NiAs-type BaO (P63/mmc) was studied in r2SCAN meta-GGA (remark: doubtful), where its m_h* (harmonic average over directions) equals 0.881 mₑ. InGa4P3Sb2 (Imm2) (+0.8% strain applied along the [001] axis) was studied in HSE06 hybrid DFT, where its calculated minimum direct energy gap equals 0.753 eV, its strain energy per atom equals 0.362 meV/atom and its uniaxial stress (+ tensile, − compressive) equals 0.643 GPa. Within DFT-LDA, Ta2Ni3 (P4/nmm) is found to have a formation energy of -0.32 eV per atom. Cd5Zn2Se3Te4 (R3m) (+3.38% shear deformation between [1-100] and [11-20]) was studied in DFT (PBEsol), where its strain energy per atom equals 2.056 meV/atom and its shear stress τ equals 0.650 GPa. the indium aluminum oxide InAlO3 (R3c) was studied in HSE06 hybrid DFT, where its calculated VBM–CBM gap equals 4.14 eV. Within r2SCAN meta-GGA, the rubidium hafnium selenide Rb4HfSe4 (I-42m) is found to have a cell volume per atom of 49.8 A^3/atom. Within HSE06+BSE, K2TeF2Cl4 (I4/mmm) is found to have an E_b^exc of the direct-exciton ground state of 1.185 eV, a lowest bright exciton energy of 2.633 eV and a refractive index at 589 nm including excitonic effects of 2.041. Within r2SCAN meta-GGA, KRbCd2Ir2Cl12 (C2) (-1% strain applied along the [100] axis) is found to have an electron effective mass m* of 3.94 mₑ. Within r²SCANh, ordered BCl0.5Br2.5 (Pm) is found to have a calculated VBM–CBM gap of 5.02 eV. Within HSE06 hybrid DFT, BaCaPBr (R-3m) is found to have an electron effective mass m* of 0.66 mₑ. Within vdW-DF-cx, intermetallic CoCu3Pt4 (P4/mmm) is found to have a calculated VBM–CBM gap of 0.00 eV. Within GW (G0W0@r²SCAN), ordered Ge1.5Si1.5N4 (R3) (+3% strain applied along the [0001] axis) is found to have a calculated minimum direct energy gap of 4.916 eV. the tungsten sulfide WS2 (R-3m) was studied in DFT-LDA, where its density of states within about 0.2 eV of the Fermi energy equals 0.392 states/eV per atom and its avg. Fermi velocity v_F equals 4.474 10⁵ m/s. Within r2SCAN meta-GGA, HfTi2Cr2N5 (R3m) is found to have a density of states within about 0.2 eV of the Fermi energy of 0.288 states/eV per atom, a near-E_F spin polarization of -25.87 % and a maximum site-projected spin moment of 2.410 μB. Within PET-OMat-S (machine-learned potential), CoNi2Sn (P4/mmm) is found to have a VRH shear modulus G of 75.02 GPa, a Hill-averaged Young's modulus of 194.5 GPa, an elastic stiffness coefficient c11 of 224.3 GPa, an elastic stiffness coefficient c12 of 135.0 GPa, an elastic stiffness coefficient c13 of 118.7 GPa and an elastic stiffness coefficient c33 of 237.8 GPa. WSiC2 (R3m) (+1.6% axial strain along [1-100] at fixed cross-section) was studied in r²SCAN+rVV10, where its density of states within about 0.2 eV of the Fermi energy equals 0.389 states/eV per atom and its avg. Fermi velocity v_F equals 3.490 10⁵ m/s. ScMn2Al5 (I4/mmm) was studied in SOGGA11 (remark: doubtful: it includes the strain energy of another functional's geometry), where its formation energy equals -0.34 eV per atom. Within r²SCAN+D3(BJ), the mercury iodide HgI (I4/mmm) (-2% (001) biaxial strain) is found to have a strain energy per atom of 2.788 meV/atom and an average in-plane stress (tensile positive) of -0.634 GPa. Within PET-OMat-S (machine-learned potential), intermetallic NiAu3InBi (P3m1) is found to have a cell volume per atom of 20.1 A^3/atom. Within r2SCAN meta-GGA, intermetallic Ta4RhAl (I422) is found to have a cell volume per atom of 17.0 A^3/atom. Within r²SCAN+rVV10, the manganese platinum oxide MnPtO4 (C2/m) is found to have a net spin moment of 0.50 μ_B/atom. Within PET-OMat-S (machine-learned potential), Li2MnSiSe4 (I-42m) (+2.25% (001) biaxial strain) is found to have a strain energy per atom of 4.488 meV/atom and an average in-plane stress (tensile positive) of 1.341 GPa. As measured, Ag (Fm-3m) has a volume of 17.05 Å³/atom (293 K, diffraction). Within DFT (PBEsol), Ag is found to have a cell volume per atom of 16.6 A^3/atom. the strontium gadolinium nickel oxide SrGd2NiO5 (Immm) (fixed BaGd2NiO5 cell) was studied in PBEsol+DMFT, where its maximum long-time d-shell magnetic moment in the paramagnetic phase equals 1.835 μB and its largest instantaneous d-electron local moment equals 1.888 μB.